Simulation summary

noncrystalline SiO2 surface with 4.1 OH per 100 Å², etch step (*O)SiCl3 + HF(g) → *OH + SiCl3F(g) (HF breaking the last Si-O back bond; once the site has reacted with 2 HCl), at the Si that starts bonded to O at 1.61, Cl at 2.01, Cl at 2.03 and Cl at 2.04 Å, whose 1.61 Å bond breaks, 1.45 nm² cell by rev-vdW-DF2//r²SCAN+rVV10 (remark: r2SCAN+rVV10 missed its lab check on barriers; one patch of a glass that a learned potential made; one site of one small amorphous model; the surface is metastable, as it has a lower form) → activation energy from the adsorbed state 1.32 eV, transition-state energy relative to the separated reactants 0.73 eV, ΔE‡_rev (adsorbed products → TS) 1.08 eV
reaction cyclo[CH2CH2CHCHCH]* → CpH* + H* on Si-terminated hexagonal MoSi2(10-11) by harmonic transition-state theory on rev-vdW-DF2 (remark: this method missed its lab check on barriers) → log10 of the rate constant of the forward reaction in s⁻¹ at 200 °C 5.4, log10 of the rate constant of the forward reaction in s⁻¹ at 300 °C 6.9, log10 of the rate constant of the forward reaction in s⁻¹ at 400 °C 8.0, log₁₀(k_−1/s⁻¹), reverse step, per site with θ = 1 for each reacting adsorbate, T = 300 °C 4.4
reaction WCl2* + H* → WCl* + HCl* on the W(110) surface by rev-vdW-DF2 (remark: this method puts whole depositions too far uphill) → surface reaction energy ΔE, each adsorbate in its own cell 2.45 eV
reduced-density amorphous InGaZnO4 (ρ = 5.53 g cm⁻³), O atom (bonded to 2 Ga and 1 Zn; 3.72 Å from the defect) at an O vacancy holding two H (charge +2; as one H on metal and a hydroxyl; the missing O was bonded to 2 In and 1 Zn; nearest metals In at 2.1 Å, In at 2.1 Å, Zn at 2.6 Å, Zn at 3.6 Å and Zn at 3.6 Å) by r²SCAN (remark: not checked against measurements; a learned potential made the glass; without the cell's charged background, about 0.2 eV higher per unit of positive charge; with the core hole its sign may differ) → initial-state O 1s core-level binding energy shift relative to the O average in the defect-free film 0.54 eV, change in the atom's initial-state O 1s binding energy on introducing the defect 0.20 eV
adsorbed CH3 on hydroxylated alpha-Al2O3(0001), 15.3 bridging OH/nm², coverage 0.73 per nm², intact by r²SCAN+rVV10 (remark: not checked against measurements) → E_ads (negative for stable adsorption) -0.22 eV
elementary step AlI2* + NiCl2* → AlClI2* + NiCl* on Al/Ni-terminated NiAl(110) by harmonic transition-state theory on rev-vdW-DF2 (remark: this method missed its lab check on barriers; further bonds break past the saddle) → lg(kf/s⁻¹) at 200 °C, site-normalised, unit coverages 8.9, lg(kf/s⁻¹) at 300 °C, site-normalised, unit coverages 9.6, lg(kf/s⁻¹) at 400 °C, site-normalised, unit coverages 10.0
Si at the Σ13 (510)[001] symmetric tilt grain boundary in bcc Mo, one solute atom per 0.76 nm² by r²SCAN (remark: only its sign was checked against measurements) → change in Griffith work of interfacial separation per solute atom (Rice-Wang, negative if embrittling), solute at the energetically preferred site on either fracture surface -0.75 eV, work of separation with solute minus that without, per area (solute at the most stable site of either fracture surface) -0.16 J m-2
amorphous In-Ga-Zn oxide (In:Ga:Zn = 1:1:4), O atom (bonded to 1 In, 1 Ga and 1 Zn; 1.87 Å from the defect) at an O vacancy holding two H (charge +2; as one H on metal and a hydroxyl; the missing O was bonded to 2 Ga and 1 Zn; nearest metals Ga at 1.8 Å, Zn at 1.9 Å, Ga at 2.0 Å, Ga at 3.2 Å and Ga at 3.4 Å) by LAK on r²SCAN geometries (remark: such values missed their lab check; a learned potential made the glass) → oxygen-17 quadrupolar coupling C_Q 4.89 MHz
the aqueous equilibrium [Zn(CH2N5)(H2O)5]⁺ ⇌ [Zn(CH2N5)(OH)(H2O)2] + 2 H2O + H⁺, ligand, in any protonation state: 5-aminotetrazolate by PBE0-D3(BJ)/SMD//B3LYP-D4 with no outer waters and a literature proton hydration energy (remark: the same calculation in ωB97M-V/SMD missed its lab check; the method's mean absolute error on like measurements is 4.1 log units) → pKa value at 25 °C 8.0
bare Ru(0001) slab, O atom (bonded to H and S) of intact adsorbed MeSO3H, coverage 0.99 per nm² by r²SCAN+rVV10 (remark: at best metastable, as a reacted form is lower) → length of the O–H bond 1.02 Å, length of the O–S bond 1.56 Å, vertical distance above the highest heavy atom of the adsorbate-free surface 3.1 Å
fragmentation of CuF into copper and fluorine atoms in the vapor phase by B2GP-PLYP-D3(BJ)//ωB97X-D3(BJ) (remark: not checked against measurements) → bond dissociation energy (BDE) at 0 K 4.12 eV
H2O(ad) + O(ad) → 2 OH(ad) on (211)-oriented Rh by harmonic transition-state theory on r²SCAN+rVV10//rev-vdW-DF2 (remark: the same calculation in rev-vdW-DF2 missed its lab check on barriers; the barrier may be too low, as DFT didn't follow the whole path; a lower minimum lies just before the saddle; the slab's lower magnetic state isn't used) → lg(kf/s⁻¹) at 200 °C, site-normalised, unit coverages 11.9, lg(kf/s⁻¹) at 300 °C, site-normalised, unit coverages 11.8, lg(kf/s⁻¹) at 400 °C, site-normalised, unit coverages 11.6
iridium monosilicide (IrSi) (Pnma) by r²SCAN → heat of formation -0.74 eV atom⁻¹ [experiment: formation enthalpy = -127.6 kJ/mol (powder, high-temperature mixing calorimetry)]
reaction IrCp(CO)2* + H* → Ir(CO)2* + CpH* on Ir(211) by r²SCAN+rVV10//rev-vdW-DF2 (remark: the same calculation in rev-vdW-DF2 missed its lab check; a pose with a barely broken bond is lower; the saddle is only one stage's, and another may be higher; DFT didn't follow the whole path) → activation energy Ea (reference: reactants adsorbed separately) 1.15 eV
acetylacetone (enol) adsorbed on Si(111), with one Cl on each top Si atom, coverage 0.87 per nm², intact by RPBE-D3//r²SCAN+rVV10 (remark: not checked against measurements) → E_ads (negative for stable adsorption) -0.36 eV
substitutional fluorine impurity (F_O) in an amorphous oxide of In and Zn in the atomic ratio 1:1, charge +1, as a fluoride ion, with F bonded to Zn at 2.10 Å, In at 2.15 Å, In at 2.19 Å by r²SCAN (remark: a learned potential made the glass) → highest harmonic vibrational frequency of the defect atoms (host fixed) 398 cm⁻¹, AIM charge q(F) of that atom -0.80 e